MnP-type PtGe (Pnma); PET-OMAD-S (machine-learned potential); ΔEf: -0.51 eV/atom; vs experiment: formation enthalpy -90.79 kJ/mol (direct synthesis calorimetry)
wurtzite CdTe (#186), (10-10) surface plane, thickness t = 11.8 Å; DFT (PBEsol); VBM depth below vacuum: 5.16 eV; vs experiment: CdTe (F-43m): ionisation energy 5.9 eV (photoemission threshold)
Pb2CdS2Se (#164), V(Se) (q = 0) center, 24-atom simulation cell; DFT (PBEsol); mean outward relaxation of the nearest neighbours around the defect: -0.115 angstrom; maximum change in position of a host atom: 0.116 angstrom
Li2CPN (#42); DFT (LDA) (remark: doubtful: it includes the strain energy of another functional's geometry); alloy formation enthalpy from the I4/mmm parent compounds Li2CN2 and Li2CP2: 69.68 meV per atom
wurtzite BP (P63mc); hybrid DFT (HSE06); calculated Eg: 1.67 eV; vs experiment: BP (adamantine, F-43m): band gap 2.0 eV (300 K)
KNiPS4 (#136), Ba(K) center, substituted fraction x = 1/4; RPBE; total spin moment per cell: 1 μ_B; maximum atom-resolved spin moment: 0.282 μ_B
CuAu-ordered In0.5Al0.5As (#115), V(As) (q = 0) center, 32-atom simulation cell; DFT (PBEsol) (remark: doubtful); total spin moment per cell: 0.333 μ_B; maximum atom-resolved spin moment: 0.017 μ_B
Ti2VCN2 (#71), (010) surface plane, thickness t = 8.3 Å; PET-OMat-S (machine-learned potential); E_surf: 1.09 J m⁻²
ZrGeTe (#129), (100) surface plane, thickness t = 5.8 Å; DFT (PBE); electron work function: 4.30 eV
B-type Y2O3, P(O) center (site 5 of 5), substituted fraction x = 1/18; HSEsol; calculated largest spacing between adjacent energy levels near the Fermi level: 2.532 eV; calculated HOMO-LUMO energy gap ΔEHL: 1.246 eV; total spin moment per cell: 1 μ_B; maximum atom-resolved spin moment: 0.470 μ_B; vs experiment: undoped Y2O3 (Ia-3): band gap 5.6 eV (approximate)
LiAlS2 (#156), (11-20) surface plane, thickness t = 9.4 Å; DFT (PBEsol); VBM depth below vacuum: 6.00 eV
CoNiSi2 (#26), (010) surface plane, thickness t = 11.5 Å; DFT (PBEsol); E_surf: 3.30 J m⁻²